Task: estimate the PBE result for Br2Pt2S in I-4m2, #119 (no spin).
Answer: V/N 26.5 Å³ per atom

Task: estimate the r²SCAN+rVV10 result for BrIn in P-3m1, #164.
Answer: V/N 32.9 Å³ per atom
As measured, BrIn (Cmcm) has a volume of 32.67 Å³/atom (diffraction).

Task: estimate the r²SCAN+D3 result for Br in I4/mmm, #139.
Answer: V/N 28.5 Å³ per atom
Experimentally, Br (Cmce) has a volume of 32.99 Å³/atom (170 K, diffraction).

Q: What does r²SCAN+U give for cubic NiO3Sr?
A: The V/N is 11.2 Å³ per atom.

Q: What does PBE give for LiBeBrCl2 in Cmc21?
A: The V/N is 24.0 Å³ per atom.

Task: estimate the r2SCAN result for Li3SbS3 in Pna21.
Answer: V/N 19.7 Å³ per atom

Q: What does r2SCAN give for Lu2O2Te in Pnma, #62 (no spin)?
A: The V/N is 18.6 Å³ per atom.

Task: estimate the r2SCAN result for Ag3O4V in P-43n, #218.
Answer: V/N 14.2 Å³ per atom
When Ag3O4V (C2/c) is measured, the volume is 14.58 Å³/atom (100 K, diffraction).

Task: estimate the r2SCAN result for F5FePd in C2/c, #15.
Answer: V/N 13.3 Å³ per atom

Task: estimate the r²SCAN+rVV10 result for CNb2O2 in R-3m, #166.
Answer: V/N 11.9 Å³ per atom

Task: estimate the r2SCAN result for Fe5Pt4Zr in P4/m, #83.
Answer: V/N 14.4 Å³ per atom

Q: What does r2SCAN give for AsCa2Ga in Cmcm, #63?
A: The V/N is 27.6 Å³ per atom.

Task: estimate the r2SCAN result for AuF6Sn in P-1, #2.
Answer: V/N 14.9 Å³ per atom

Task: estimate the r2SCAN result for Gd3H4Mg in P4/mmm, #123.
Answer: V/N 16.4 Å³ per atom

Task: estimate the r²SCAN+rVV10 result for Nb2BrCl in P-6.
Answer: V/N 24.7 Å³ per atom

Q: What does r2SCAN give for CdRuZr2 in Fm-3m, #225?
A: The V/N is 19.4 Å³ per atom.

Task: estimate the r2SCAN result for Co3LiRh4 in P4/mmm, #123.
Answer: V/N 12.8 Å³ per atom

Task: estimate the HSE06 result for GaO6Sr2Ta in I4/m, #87.
Answer: V/N 12.2 Å³ per atom
As measured, GaO6Sr2Ta (I4/m) has a volume of 12.27 Å³/atom (298 K, diffraction).

Task: estimate the r2SCAN result for ThTiO4 in I41/a.
Answer: V/N 13.1 Å³ per atom

Q: What does r2SCAN give for AgO6Pb2Re in P-1, #2?
A: The V/N is 18.0 Å³ per atom.

Q: What does PBE give for CuO5Se2 in C2/c, #15?
A: The V/N is 16.2 Å³ per atom.
Measurements on it find a volume of 13.97 Å³/atom (292 K, diffraction).

Q: What does PBE give for Co2Y in P4/nmm, #129?
A: The V/N is 17.5 Å³ per atom.
In the lab, Co2Y (Fd-3m) shows a volume of 15.65 Å³/atom (diffraction).

Q: What does r²SCAN+rVV10 give for AuBr7Te in P-1, #2?
A: The V/N is 32.3 Å³ per atom.

Task: estimate the r²SCAN+U result for F3Mn in Pnma, #62.
Answer: V/N 13.1 Å³ per atom
When F3Mn (C2/c) is measured, the volume is 12.55 Å³/atom (diffraction).

Task: estimate the PBE result for Ba2O6OsSc in Fm-3m, #225.
Answer: V/N 13.8 Å³ per atom

Q: What does r2SCAN give for LaMg3N3 in P63/mmc?
A: The V/N is 14.3 Å³ per atom.

Q: What does PBE give for AlLiS4Si in I-4, #82?
A: The V/N is 21.3 Å³ per atom.

Q: What does r2SCAN give for K2Sn2O3 in I213?
A: The V/N is 20.9 Å³ per atom.
Experimentally, K2Sn2O3 (R-3m) has a volume of 21.28 Å³/atom (diffraction).

Q: What does r2SCAN give for melilite-type CoGe2O7Sr2?
A: The V/N is 14.8 Å³ per atom.
Experimentally, it has a volume of 14.81 Å³/atom (diffraction).

Task: estimate the r²SCAN+U result for MnH2F4 in Fdd2.
Answer: V/N 11.1 Å³ per atom

Q: What does r2SCAN give for C2Er5N2 in R-3m, #166?
A: The V/N is 17.2 Å³ per atom.

Task: estimate the r2SCAN result for BPO4 in Pc.
Answer: V/N 10.4 Å³ per atom
When BPO4 (P3121) is measured, the volume is 9.48 Å³/atom (diffraction).